{"formula": "LaMg2", "sg": "P6_3/mmc", "xc": "DFT-r2SCAN", "ΔEf [eV atom⁻¹]": -0.1}
{"formula": "ZrAu", "sg": "Pm-3m", "xc": "DFT-PBEsol", "ΔEf [eV atom⁻¹]": -0.5}
{"formula": "NiBe", "sg": "Pm-3m", "xc": "DFT-r2SCAN", "ΔEf [eV atom⁻¹]": -0.5}
{"formula": "Rb4AgScF10", "sg": "P4/mmm", "xc": "r2SCAN+rVV10", "ΔEf [eV atom⁻¹]": -2.9}
{"formula": "RbN3", "sg": "C2/m", "observed": "RbN3 (I4/mcm): formation enthalpy = -0.29 kJ/mol, or -0.000751 eV/atom", "xc": "DFT-r2SCAN", "ΔEf [eV atom⁻¹]": -0.2}
{"formula": "SrCu2SiSe4", "sg": "I222", "xc": "DFT-r2SCAN", "ΔEf [eV atom⁻¹]": -0.8}
{"formula": "NaCl3", "sg": "Pnma", "xc": "DFT-r2SCAN", "ΔEf [eV atom⁻¹]": -1.0}
{"formula": "CsIBr2", "sg": "Pbam", "xc": "r2SCAN+rVV10", "ΔEf [eV atom⁻¹]": -1.1}
{"formula": "LiAl(SeO3)2", "sg": "P3", "xc": "DFT-r2SCAN", "ΔEf [eV atom⁻¹]": -1.7}
{"formula": "PbPtI6", "sg": "R-3", "xc": "optB86b-vdW", "ΔEf [eV atom⁻¹]": -0.2}
{"formula": "Nb2PI2", "sg": "P-3m1", "xc": "DFT-PBE", "ΔEf [eV atom⁻¹]": -0.6}
{"formula": "NaMoO3F", "sg": "P2_1/m", "xc": "DFT-HSE06", "ΔEf [eV atom⁻¹]": -2.2}
{"formula": "TaW2", "sg": "P-3m1", "xc": "DFT-r2SCAN", "ΔEf [eV atom⁻¹]": -0.1}
{"formula": "Ta3N4", "sg": "Pm-3m", "xc": "DFT-PBEsol", "ΔEf [eV atom⁻¹]": -1.1}
{"formula": "LiIrBe2", "sg": "Fm-3m", "xc": "DFT-r2SCAN", "ΔEf [eV atom⁻¹]": -0.4}
{"formula": "AcSb", "sg": "Fm-3m", "xc": "r2SCAN+rVV10", "ΔEf [eV atom⁻¹]": -1.5}
{"formula": "Hf2ZrGeO8", "sg": "I-42m", "xc": "DFT-r2SCAN", "ΔEf [eV atom⁻¹]": -3.3}
{"formula": "NbN", "sg": "R-3m", "observed": "NbN (phase not stated): formation enthalpy = -237.42 kJ/mol, or -1.2304 eV/atom (298 K)", "xc": "DFT-r2SCAN", "ΔEf [eV atom⁻¹]": -1.2}
{"formula": "D022 TaAl3", "sg": "I4/mmm", "observed": "formation enthalpy = -0.283 eV/atom (298 K)", "xc": "DFT-r2SCAN", "ΔEf [eV atom⁻¹]": -0.4}
{"formula": "LaNi2Al5", "sg": "Immm", "xc": "DFT-r2SCAN", "ΔEf [eV atom⁻¹]": -0.6}
{"formula": "NaNiSe", "sg": "P4/nmm", "case": "no spin", "xc": "DFT-r2SCAN", "ΔEf [eV atom⁻¹]": -0.6}
{"formula": "NaGaSnO4", "sg": "P2_1/m", "xc": "DFT-r2SCAN", "ΔEf [eV atom⁻¹]": -1.9}
{"formula": "LaAuCdP2", "sg": "P3m1", "xc": "DFT-r2SCAN", "ΔEf [eV atom⁻¹]": -0.8}
{"formula": "NaTl", "sg": "Fd-3m", "observed": "formation enthalpy = -37.65 kJ/mol (quoted from Kubaschewski)", "xc": "DFT-r2SCAN", "ΔEf [eV atom⁻¹]": -0.2}